Calculated properties

crystal & space group & case & method & remark & result & measured \\
\hline
MgVO₃ (magnesium vanadium oxide) & Cmcm & biaxially strained by -3% in the (010) plane, cell otherwise fixed & r2SCAN & - & maximum spin magnetic moment on a single atom 1.015 Bohr magnetons; median photon energy of the optical transitions 7.597 eV; strain energy Es 24.21 meV atom⁻¹; average in-plane stress (tensile positive) -9.572 GPa & - \\
Sr2IrO4 & P4/mmm & -3% biaxial strain in the (100) plane & LDA & doubtful: a missing or small moment may come from starting with too little spin, or none & maximum spin magnetic moment on a single atom 0.001 Bohr magnetons & unstrained Sr2IrO4 (single-layer Ruddlesden-Popper, tetragonal, I41/acd): ordered moment = 0.29 μB (for Ir, neutron powder diffraction) \\
osmium(IV) chloride (OsCl₄) & Cmmm & - & r2SCAN+rVV10 & - & maximum spin magnetic moment on a single atom 1.421 Bohr magnetons & - \\
Mg₂VO₃ (magnesium vanadium oxide) & Immm & - & TASK & - & maximum spin magnetic moment on a single atom 2.661 Bohr magnetons & - \\
BrCoLaNb₂O₇ & P4/mmm & biaxially strained by -1.5% in the (001) plane & HSE06 & - & maximum spin magnetic moment on a single atom 2.695 Bohr magnetons & - \\
KNaMnCl₆ (potassium sodium manganese chloride) & C2 & two-up, one-down spin sequence & HSE06 & - & maximum spin magnetic moment on a single atom 3.074 Bohr magnetons; energy relative to the ferromagnetically initialized state 0.202 meV per Mn atom & - \\
FePd₃ intermetallic & Pmmn & parallel magnetic moments & PBEsol & - & maximum spin magnetic moment on a single atom 3.220 Bohr magnetons; N(E) within ~0.4 eV of EF 0.817 states/eV per atom; spin polarization near the Fermi level -39.53 % & FePd3 (Cu3Au type, Pm-3m): ordered moment = 2.73 μB (for Fe, 300 K, neutron diffraction and magnetization) \\
ClHNiO & Cm & two-up, one-down spin sequence & PBEsol+SOC & - & maximum spin magnetic moment on a single atom 1.470 Bohr magnetons; maximum absolute m_orb over all atomic sites 0.130 Bohr magnetons; relative energy E_rel (ferromagnetic start = 0) -12.14 meV per Ni atom & - \\
Heusler FeCo2Ge & Fm-3m & -2% biaxial strain in the (110) plane & r2SCAN & - & maximum spin magnetic moment on a single atom 3.090 Bohr magnetons; strain energy Es 12.72 meV atom⁻¹; average in-plane stress (tensile positive) -9.148 GPa & - \\
Li14Mn2O9 & P-3 & - & r2SCAN+rVV10 & - & maximum spin magnetic moment on a single atom 3.963 Bohr magnetons & - \\
PuH3 & P63/mmc & - & LDA+U & - & maximum spin magnetic moment on a single atom 4.027 Bohr magnetons & - \\
ZrCo₃ intermetallic & Pm-3m & - & r2SCAN & - & maximum spin magnetic moment on a single atom 1.169 Bohr magnetons & - \\
Mg₂HgMnTe₄ (magnesium mercury manganese telluride) & P3m1 & - & r2SCAN & not the ground state & maximum spin magnetic moment on a single atom 4.453 Bohr magnetons; median photon energy of the optical transitions 4.833 eV & - \\
As₂CuO₆ & P-1 & -2.4% [010] uniaxial strain, lateral dimensions fixed & r2SCAN+D3(BJ) & - & maximum spin magnetic moment on a single atom 0.641 Bohr magnetons; strain energy Es 5.223 meV atom⁻¹; σ_uniaxial (tensile > 0) -4.881 GPa & - \\
AcMnO₆Te & P-31m & - & r2SCAN & not the ground state & maximum spin magnetic moment on a single atom 2.929 Bohr magnetons; ΔE relative to the P312 configuration 177.4 meV atom⁻¹ & - \\
CoCu₂Se₄Si & Pmn2₁ & - & HSE06 & not the ground state & maximum spin magnetic moment on a single atom 2.462 Bohr magnetons & - \\
LaNiO6Br & P312 & spins parallel & LDA & doubtful: this method may have relaxed the cell to another structure than the given one & maximum spin magnetic moment on a single atom 0.000 Bohr magnetons & - \\
LiHfCoGe (lithium hafnium cobalt germanide) & F-43m & lattice fixed to that of LiHfIrGe & TASK & - & maximum spin magnetic moment on a single atom 0.001 Bohr magnetons & - \\
F₅OV₂ & C2 & - & PBEsol & doubtful: differences from other cells or methods may come from unequal k-meshes, smearings or other settings & maximum spin magnetic moment on a single atom 1.090 Bohr magnetons & - \\
iridium(IV) fluoride (IrF₄) & Fdd2 & P = 7.5 GPa & HSE12s & - & maximum spin magnetic moment on a single atom 0.771 Bohr magnetons & - \\
C12H11Cl3CoN6 & P-1 & at 3 GPa & HSE06+D3(BJ) & - & maximum spin magnetic moment on a single atom 2.616 Bohr magnetons & - \\
ScVTa₂O₈ (scandium vanadium tantalum oxide) & P2 & biaxially strained by -1.5% in the (001) plane & HSE06 & - & maximum spin magnetic moment on a single atom 1.851 Bohr magnetons & - \\
oxygen (O) & P4₂/mnm & P = 2 GPa & sX-LDA & - & maximum spin magnetic moment on a single atom 0.893 Bohr magnetons & - \\
AgCrTe₂ (silver chromium telluride) & R-3m & - & HSE06 & - & maximum spin magnetic moment on a single atom 3.384 Bohr magnetons & - \\
MnPdSeS3 & Cm & -0.8% uniaxial strain along [010] & HSE06 & - & maximum spin magnetic moment on a single atom 3.499 Bohr magnetons & - \\
EuSrTi2O6 & I-42m & at 6 GPa & HSE12s & - & maximum spin magnetic moment on a single atom 6.710 Bohr magnetons & - \\
Cr2Se2ClI & Pmm2 & +1% biaxial strain in the (001) plane & LDA+U & - & maximum spin magnetic moment on a single atom 3.102 Bohr magnetons & - \\
bismuth iron oxide (BiFeO₃) & P4mm & +3% [100] uniaxial strain, lateral dimensions fixed & HSE06 & - & maximum spin magnetic moment on a single atom 4.090 Bohr magnetons & BiFeO3 (R3c): ordered moment = 3.9 μB (for Fe, give or take 0.2, including the spin that spreads onto neighbouring oxygen, at 5 K, by inelastic neutron scattering, on a single crystal) \\
WCoPt₂ intermetallic & I4/mmm & alternating spin-up and spin-down (110) planes & SOGGA11 & - & maximum spin magnetic moment on a single atom 0.497 Bohr magnetons & - \\
PuTl₃ intermetallic & Pm-3m & - & HSE06 & doubtful: the result may have an error that comes from the set-up or the analysis & maximum spin magnetic moment on a single atom 5.408 Bohr magnetons & - \\
KCrS2O8 & P-3 & - & r2SCAN & - & maximum spin magnetic moment on a single atom 2.843 Bohr magnetons & - \\
U3Sb4 & I-43d & +2.4% biaxial strain in the (111) plane & PBEsol & - & maximum spin magnetic moment on a single atom 1.878 Bohr magnetons; strain energy Es 12.54 meV atom⁻¹; average in-plane stress (tensile positive) 3.187 GPa & unstrained U3Sb4 (Th3P4 type, I-43d): ordered moment = 1.72 μB (for U, U1-4 sites, net moment along [001]) \\